Benchmark for CoC6H2O4N2·4H2O (C2/c)

Volume: calculated: r²SCAN+U+rVV10 9.15 Å³/atom; r²SCAN+rVV10 9.08 Å³/atom | measured: 9.51 Å³/atom (100 K, diffraction)